zinc-blende cadmium selenide in F-43m, #216
functional: AM05
isotropic modulus of rigidity: 16.4 GPa
effective isotropic Young modulus Y: 44.3 GPa
isotropic Poisson ratio ν: 0.350
C11: 61.9 GPa
C12: 42.8 GPa
C13: 42.8 GPa
experimental value: CdSe (F-43m): Young's modulus 53 GPa (film, on GaSb (211)B substrate, nanoindentation); CdSe (P63mc): shear modulus 15 GPa (polycrystal, 298 K), Poisson's ratio 0.37

C15 HfV2
functional: LDA
isotropic modulus of rigidity: 9.40 GPa
effective isotropic Young modulus Y: 27.7 GPa
isotropic Poisson ratio ν: 0.473
C11: 187 GPa
C12: 159 GPa
C13: 159 GPa
experimental value: Poisson's ratio 0.37 (300 K, ultrasonic), C11 128 GPa (Laves C15, 200 K), C12 102 GPa (Laves C15, 200 K)

skutterudite rhodium triarsenide
functional: r2SCAN0
isotropic modulus of rigidity: 97.3 GPa
effective isotropic Young modulus Y: 238 GPa
isotropic Poisson ratio ν: 0.224
C11: 284 GPa
C12: 73.4 GPa
C13: 73.4 GPa

NaLiHSiB3O8 in P21/c
functional: r2SCAN+D3
isotropic modulus of rigidity: 38.3 GPa
effective isotropic Young modulus Y: 94.0 GPa
isotropic Poisson ratio ν: 0.228
C11: 126 GPa
C12: 27.7 GPa
C13: 9.6 GPa

delta-aluminum oxyhydroxide in Pmn21, #31
functional: r2SCAN
isotropic modulus of rigidity: 147 GPa
effective isotropic Young modulus Y: 344 GPa
isotropic Poisson ratio ν: 0.168
C11: 436 GPa
C12: 72.8 GPa
C13: 104 GPa
experimental value: shear modulus 145.2 GPa (single crystal, Brillouin scattering)

rock-salt TiC in Fm-3m
functional: BLYP
isotropic modulus of rigidity: 167 GPa
effective isotropic Young modulus Y: 403 GPa
isotropic Poisson ratio ν: 0.211
C11: 454 GPa
C12: 122 GPa
C13: 122 GPa
experimental value: shear modulus 182 GPa (cubic, polycrystal, 293 K), Young's modulus 451 GPa (NaCl type, 298 K), Poisson's ratio 0.182 (rock salt), C11 500 GPa (NaCl structure), C12 113 GPa

NaMgF3 in Pnma
functional: HSE06+D3
isotropic modulus of rigidity: 47.9 GPa
effective isotropic Young modulus Y: 120 GPa
isotropic Poisson ratio ν: 0.251
C11: 153 GPa
C12: 45.2 GPa
C13: 57.2 GPa
experimental value: shear modulus 46.7 GPa (perovskite, 298 K, Voigt-Reuss-Hill average)

rock-salt lanthanum monosulfide in Fm-3m, #225
functional: revPBE
isotropic modulus of rigidity: 38.2 GPa
effective isotropic Young modulus Y: 98.2 GPa
isotropic Poisson ratio ν: 0.284
C11: 178 GPa
C12: 24.7 GPa
C13: 24.7 GPa

calcite-type manganese carbonate
functional: BEEF-vdW
isotropic modulus of rigidity: 40.6 GPa
effective isotropic Young modulus Y: 106 GPa
isotropic Poisson ratio ν: 0.305
C11: 181 GPa
C12: 75.8 GPa
C13: 56.3 GPa
experimental value: C11 224 GPa (Brillouin scattering), C12 93 GPa (Brillouin scattering), C13 76 GPa (Brillouin scattering)

H-phase Ti2CS
functional: SCAN
isotropic modulus of rigidity: 143 GPa
effective isotropic Young modulus Y: 344 GPa
isotropic Poisson ratio ν: 0.201
C11: 356 GPa
C12: 103 GPa
C13: 106 GPa
experimental value: shear modulus 128 GPa (hexagonal MAX phase, polycrystal, 298 K, sound velocities), Young's modulus 290 GPa (hexagonal 211 MAX phase, ceramic, 300 K, ultrasonic echo-pulse), Poisson's ratio 0.16 (211 MAX phase)

marcasite-type iron diselenide
functional: RPBE
isotropic modulus of rigidity: 87.2 GPa
effective isotropic Young modulus Y: 206 GPa
isotropic Poisson ratio ν: 0.184
C11: 204 GPa
C12: 36.7 GPa
C13: 74.0 GPa

monoclinic sodium nickel oxide
functional: BEEF-vdW
isotropic modulus of rigidity: 65.3 GPa
effective isotropic Young modulus Y: 162 GPa
isotropic Poisson ratio ν: 0.244
C11: 150 GPa
C12: 75.8 GPa
C13: 51.5 GPa

wurtzite GaN in P63mc
functional: vdW-DF-cx
isotropic modulus of rigidity: 105 GPa
effective isotropic Young modulus Y: 265 GPa
isotropic Poisson ratio ν: 0.260
C11: 337 GPa
C12: 125 GPa
C13: 89.6 GPa
experimental value: shear modulus 123 GPa (isotropic average of measured elastic constants), Young's modulus 320 GPa, Poisson's ratio 0.255 (isotropic average of measured elastic constants), C11 390 GPa (298 K), C12 145 GPa (298 K), C13 106 GPa (single crystal, 300 K)

Ca2N in R-3m
functional: SCAN
isotropic modulus of rigidity: 16.2 GPa
effective isotropic Young modulus Y: 42.4 GPa
isotropic Poisson ratio ν: 0.307
C11: 109 GPa
C12: 29.7 GPa
C13: 5.5 GPa

PrFe4P12 in Im-3, #204
functional: revPBE
isotropic modulus of rigidity: 114 GPa
effective isotropic Young modulus Y: 274 GPa
isotropic Poisson ratio ν: 0.196
C11: 310 GPa
C12: 70.3 GPa
C13: 70.3 GPa

Mn3O4 in I41/amd
functional: LAK
isotropic modulus of rigidity: 54.6 GPa
effective isotropic Young modulus Y: 145 GPa
isotropic Poisson ratio ν: 0.327
C11: 280 GPa
C12: 85.1 GPa
C13: 101 GPa

ammonium chloride in P-43m, #215
functional: r2SCANh
isotropic modulus of rigidity: 14.2 GPa
effective isotropic Young modulus Y: 36.2 GPa
isotropic Poisson ratio ν: 0.270
C11: 47.5 GPa
C12: 15.6 GPa
C13: 15.6 GPa

monoclinic copper germanium sulfide in Cc, #9
functional: MS2
isotropic modulus of rigidity: 34.5 GPa
effective isotropic Young modulus Y: 90.5 GPa
isotropic Poisson ratio ν: 0.313
C11: 139 GPa
C12: 56.8 GPa
C13: 48.5 GPa

lanthanum calcium oxyborate in Cm, #8
functional: PBEsol
isotropic modulus of rigidity: 39.2 GPa
effective isotropic Young modulus Y: 104 GPa
isotropic Poisson ratio ν: 0.327
C11: 154 GPa
C12: 67.2 GPa
C13: 82.7 GPa

CeRu4Sb12 in Im-3
functional: revPBE+D3
isotropic modulus of rigidity: 61.6 GPa
effective isotropic Young modulus Y: 156 GPa
isotropic Poisson ratio ν: 0.266
C11: 227 GPa
C12: 53.0 GPa
C13: 53.0 GPa
experimental value: C11 155 GPa (filled skutterudite, single crystal, 4.2 K, ultrasonic phase comparison)

tetragonal YLF
functional: HSE06
isotropic modulus of rigidity: 35.5 GPa
effective isotropic Young modulus Y: 93.5 GPa
isotropic Poisson ratio ν: 0.316
C11: 125 GPa
C12: 53.9 GPa
C13: 61.5 GPa
experimental value: shear modulus 35 GPa (Voigt average of ultrasonic elastic constants), Young's modulus 75 GPa, Poisson's ratio 0.32, C11 121 GPa (ultrasonic), C12 60.9 GPa (tetragonal, single crystal, 298 K), C13 52.6 GPa (ultrasonic)

chalcopyrite copper aluminum disulfide
functional: LDA
isotropic modulus of rigidity: 38.6 GPa
effective isotropic Young modulus Y: 103 GPa
isotropic Poisson ratio ν: 0.327
C11: 130 GPa
C12: 80.5 GPa
C13: 83.6 GPa

dolomite calcium magnesium carbonate
functional: rev-vdW-DF2
isotropic modulus of rigidity: 46.4 GPa
effective isotropic Young modulus Y: 120 GPa
isotropic Poisson ratio ν: 0.289
C11: 204 GPa
C12: 68.2 GPa
C13: 59.1 GPa
experimental value: shear modulus 45.7 GPa (dolomite, 298 K, Voigt-Reuss-Hill average), Young's modulus 116.6 GPa (dolomite), Poisson's ratio 0.3 (dolomite, isotropic polycrystalline average), C11 205 GPa (ultrasonic), C12 71 GPa (dolomite), C13 57.4 GPa (dolomite, 298 K)

cadmium telluride
functional: vdW-DF2
isotropic modulus of rigidity: 11.0 GPa
effective isotropic Young modulus Y: 29.2 GPa
isotropic Poisson ratio ν: 0.333
C11: 37.9 GPa
C12: 24.7 GPa
C13: 24.7 GPa
experimental value: shear modulus 14.2 GPa, Young's modulus 37.3 GPa, Poisson's ratio 0.41 (zincblende), C11 53.8 GPa (zinc blende, 298 K), C12 36.8 GPa (298 K)

body-centered cubic vanadium
functional: revPBE+D3
isotropic modulus of rigidity: 42.4 GPa
effective isotropic Young modulus Y: 119 GPa
isotropic Poisson ratio ν: 0.404
C11: 311 GPa
C12: 154 GPa
C13: 154 GPa
experimental value: shear modulus 46.9 GPa (293 K, isotropic aggregate), Young's modulus 128 GPa (293 K), Poisson's ratio 0.36 (commercial-purity metal), C11 228 GPa (single crystal, 298 K, adiabatic), C12 119 GPa (bcc)

delafossite CoPdO2 in R-3m
functional: BLYP
isotropic modulus of rigidity: 83.6 GPa
effective isotropic Young modulus Y: 217 GPa
isotropic Poisson ratio ν: 0.300
C11: 281 GPa
C12: 103 GPa
C13: 110 GPa

NbN in Fm-3m
functional: BEEF-vdW
isotropic modulus of rigidity: 123 GPa
effective isotropic Young modulus Y: 324 GPa
isotropic Poisson ratio ν: 0.320
C11: 655 GPa
C12: 123 GPa
C13: 123 GPa
experimental value: shear modulus 165 GPa (Voigt average of elastic constants measured by neutron scattering), Young's modulus 400 GPa (sound velocity), Poisson's ratio 0.26 (sound velocity), C11 608 GPa (295 K, neutron scattering), C12 134 GPa (295 K, neutron scattering)

rhodium
functional: AM05
isotropic modulus of rigidity: 177 GPa
effective isotropic Young modulus Y: 444 GPa
isotropic Poisson ratio ν: 0.252
C11: 475 GPa
C12: 211 GPa
C13: 211 GPa
experimental value: shear modulus 150 GPa (298 K), Young's modulus 370 GPa, Poisson's ratio 0.26 (fcc), C11 412.6 GPa (single crystal, 300 K), C12 194 GPa (fcc, 300 K)

rock-salt chromium nitride in Fm-3m, #225
functional: PBE
isotropic modulus of rigidity: 153 GPa
effective isotropic Young modulus Y: 381 GPa
isotropic Poisson ratio ν: 0.247
experimental value: Young's modulus 400 GPa (B1-NaCl); CrN (Fm-3m): Poisson's ratio 0.22 (film)

ulexite (NaCaB5O6(OH)6·5H2O)
functional: HSE06+D3
isotropic modulus of rigidity: 20.2 GPa
effective isotropic Young modulus Y: 52.0 GPa
isotropic Poisson ratio ν: 0.288
C11: 84.5 GPa
C12: 19.6 GPa
C13: 21.0 GPa

B1 tantalum carbide
functional: LAK
isotropic modulus of rigidity: 233 GPa
effective isotropic Young modulus Y: 568 GPa
isotropic Poisson ratio ν: 0.218
C11: 745 GPa
C12: 131 GPa
C13: 131 GPa
experimental value: shear modulus 216 GPa (room-temperature experiment of Brown et al. 1966), Young's modulus 560 GPa, Poisson's ratio 0.24 (experiment of Brown et al. 1966), C11 550 GPa (B1, single crystal, neutron data), C12 150 GPa (B1, single crystal, neutron data)

γ-tin nitride
functional: revPBE
isotropic modulus of rigidity: 91.3 GPa
effective isotropic Young modulus Y: 228 GPa
isotropic Poisson ratio ν: 0.249
C11: 231 GPa
C12: 111 GPa
C13: 111 GPa
experimental value: shear modulus 64 GPa (γ, spinel, nanoindentation)